Q: What does hybrid DFT (HSE06) give for Bi2Ba3TeO9 (P-3c1)?
A: The calculated band gap is 3.11 eV.

Task: estimate the DFT (r2SCAN) result for Al2CaSi2 (P-3m1).
Answer: calculated band gap 0.00 eV
Experiment gives Al2CaSi2 (P-3m1) a band gap of 0 eV (Al2CaSi2 type, a metal, no gap).

Q: What does hybrid DFT (HSE06) give for zinc-blende GaN (F-43m)?
A: The calculated band gap is 3.00 eV.
When it is measured, the band gap is 3.3 eV (cubic).

Task: estimate the hybrid DFT (HSE06) result for BeCs2O2 (P21/c).
Answer: calculated band gap 4.13 eV

Q: What does hybrid DFT (HSE06) give for pyrite-type MgF2?
A: The calculated band gap is 9.39 eV.
In the lab, MgF2 (P42/mnm) shows a band gap of 12.4 eV (reflectance).

Task: estimate the r2SCAN+rVV10 result for Te2Se (P63mc).
Answer: calculated band gap 0.61 eV

Task: estimate the hybrid DFT (HSE06) result for double perovskite TaInSr2O6.
Answer: calculated band gap 5.94 eV
Experimentally, it has a band gap of 3.84 eV (powder, diffuse reflectance).

Q: What does hybrid DFT (HSE06) give for BeTh2B10 (Pbam)?
A: The calculated band gap is 0.00 eV.

Task: estimate the hybrid DFT (HSE06) result for YO2H2Cl (P21/m).
Answer: calculated band gap 6.20 eV

Q: What does hybrid DFT (HSE06) give for SnPbS2 (Pmc21)?
A: The calculated band gap is 1.18 eV.
When SnPbS2 (Pnma) is measured, the optical gap is 1.05 eV.

Q: What does evGW0 give for K3BAs2 (C2/c)?
A: The calculated band gap is 2.89 eV.

Q: What does hybrid DFT (HSE06) give for Na2RbBO3 (Pmmn)?
A: The calculated band gap is 4.85 eV.

Q: What does DFT (r2SCAN) give for CuSc2Si3 (Fmmm)?
A: The calculated band gap is 0.00 eV.

Task: estimate the hybrid DFT (HSE06) result for Ag2BaSe2 (P-3m1).
Answer: calculated band gap 1.61 eV

Q: What does HSE06 with spin-orbit coupling give for AlGaCu2S4 (I-4)?
A: The calculated band gap is 2.60 eV.

Task: estimate the hybrid DFT (HSE06) result for WMgSr2O6 (I4/m).
Answer: calculated band gap 4.48 eV
Experimentally, it has an optical gap of 3.6 eV (onset of absorption, approximate).

Task: estimate the hybrid DFT (HSE06) result for SnGa4S7 (Pmn21).
Answer: calculated band gap 3.39 eV
Experiment gives SnGa4S7 (monoclinic, Pc) a band gap of 3.1 eV.

Q: What does r2SCAN+U give for perovskite CrSmO3 (remark: 4f levels left out)?
A: The calculated band gap is 2.97 eV.

Task: estimate the DFT (r2SCAN) result for Al2GeTe (I-42d).
Answer: calculated band gap 1.36 eV

Task: estimate the DD-r2SCANH with spin-orbit coupling result for Ag3SbSe2S2 (C2).
Answer: calculated band gap 1.07 eV

Task: estimate the hybrid DFT (HSE06) result for BiSb3S6 (P21/m).
Answer: calculated band gap 1.81 eV

Task: estimate the hybrid DFT (HSE06) result for olivine CaLiAsO4.
Answer: calculated band gap 5.93 eV

Task: estimate the GW (G0W0 from r2SCAN) result for SnAl2O5 (Pnnm).
Answer: calculated band gap 5.56 eV

Q: What does hybrid DFT (HSE06) give for Hg3Te2Cl2 (I213)?
A: The calculated band gap is 2.78 eV.
Experiment gives it a band gap of 3.0 eV.

Task: estimate the GW (G0W0 from HSE06) result for Pt2BaP3 (P21/c).
Answer: calculated band gap 0.53 eV

Task: estimate the hybrid DFT (HSE06) result for Li2SnO6H6 (P-31m).
Answer: calculated band gap 5.40 eV

Task: estimate the hybrid DFT (HSE06) result for orthorhombic BeSiN2.
Answer: calculated band gap 6.49 eV

Q: What does hybrid DFT (HSE06) give for GaMg2AgSe4 (I-42m)?
A: The calculated band gap is 2.53 eV.

Q: What does hybrid DFT (HSE06) give for Cd2SnO4 (Pbam)?
A: The calculated band gap is 2.10 eV.

Task: estimate the hybrid DFT (HSE06) result for BeCu2SiTe4 (I-42m).
Answer: calculated band gap 0.82 eV

Task: estimate the hybrid DFT (HSE06) result for LiCr(CO3)2 (R-3).
Answer: calculated band gap 4.83 eV

Q: What does DFT (r2SCAN) give for ordered BeSe0.5S0.5 (P-4m2)?
A: The calculated band gap is 2.98 eV.